Crystal	Space group	Functional	Remark	Result	experiment
YRu2GaC	Cmcm	r2SCAN meta-GGA	doubtful: it includes the strain energy of another functional's geometry	formation energy from the elements -0.50 eV/atom	-
beta-Cr2N	P-31m	r2SCAN meta-GGA	-	atomic volume 9.5 Å³/atom	volume = 9.97 Å³/atom (diffraction)